Within SevenNet-0 (machine-learned potential), AgCuS (copper silver sulfide) in Cmcm (-3% biaxial strain in the (001) plane) is found to have a volume of 19.0 Å³/atom. As measured, unstrained AgCuS (Cmcm) has a volume of 18.00 Å³/atom (diffraction).
Zn$_2$HgS$_2$Te in I$\bar{4}$m2 was studied in DFT-PBEsol, where its hole mass (harmonic mean over directions) equals 0.130 m_e.
ordered Mg$_{0.5}$Cd$_{0.5}$S in P$\bar{4}$m2 was studied in DFT-HSE06, where its calculated band gap equals 3.04 eV.
Within DFT-PBEsol, FeSc2Si2 in Immm (remark: without LO-TO splitting) is found to have a highest zone-center phonon frequency of 442 cm-1.